AlB3N4 in P-43m, uniaxial strain ∥ [111]: +4.5%, transverse dimensions constant
functional: HSE06@PBE
computed band gap: 4.87 eV

B2 AuZn in Pm-3m
functional: BLYP
elastic constant C44: 18.27 GPa
Poisson's ratio (Hill average): 0.453
measured: C44 = 54.52 GPa (single crystal, ultrasonic pulse echo)